Simulation summary

[LAK] cotunnite (PbCl₂), (100) face, film thickness 15.1 Å: electron affinity χ = 2.63 eV
[LDA] pyrite-type OsS₂ (Pa3̄), (001) face, film thickness 5.7 Å: electron affinity χ = 4.71 eV
[HSE06@PBE] SiGe (Pmma), (001) surface, 22.4 Å film, hydrogen-capped: electron affinity χ = 3.56 eV
[WC] Al₂S₃ (R3̄c), (0001) face, film thickness 8.2 Å: electron affinity χ = 4.92 eV
[WC] cubic NiP₂, (001) face, film thickness 5.4 Å: electron affinity χ = 4.87 eV
[GGA-PBE] antifluorite Rb₂Se, (110) face, film thickness 5.7 Å: electron affinity χ = 1.59 eV
[LDA] AlB₃P₂As₂ (R3m), (112̄0) face, film thickness 8.5 Å: electron affinity χ = 4.99 eV
[r²SCAN] wurtzite CdSe (P63mc), (10-10) surface, 3.8 Å film: electron affinity χ = 3.70 eV [observed: CdSe (wurtzite, P63mc): electron affinity = 4.95 eV (300 K)]
[r²SCAN] wurtzite ZnS (P63mc), (10-10) surface, 13.1 Å film: electron affinity χ = 3.42 eV [observed: ZnS (zincblende, F-43m): electron affinity = 3.9 eV]
[GGA-PBEsol] AlSb, (110) face, film thickness 8.7 Å: electron affinity χ = 4.24 eV [observed: electron affinity = 3.65 eV (single crystal, (110) face, photoelectric threshold minus gap)]
[PBE+D3] Al₃P₂As (Imm2), (100) face, film thickness 5.8 Å: electron affinity χ = 5.13 eV
[GGA-PBEsol] alpha-GeSe (Pnma), 2D form, 4 ML: electron affinity χ = 3.75 eV [observed: GeSe (Pnma): electron affinity = 4.27 eV (ionisation energy less the band gap)]
[r²SCAN] YNbO₄ (P2/c), (001) face, film thickness 10.5 Å: electron affinity χ = 3.55 eV
[r²SCAN] rutile TiO2 (P42/mnm), (110) surface, 6.5 Å film: electron affinity χ = 5.00 eV [observed: TiO2 (rutile, P42/mnm): electron affinity = 3.9 eV (approximate)]
[B3LYP] Sr₂ZrTiO₆ (I4/m), (100) face, film thickness 8.4 Å: electron affinity χ = 2.32 eV
[LAK] LuSc₂N₃ (Immm), (010) face, film thickness 4.6 Å: electron affinity χ = 2.29 eV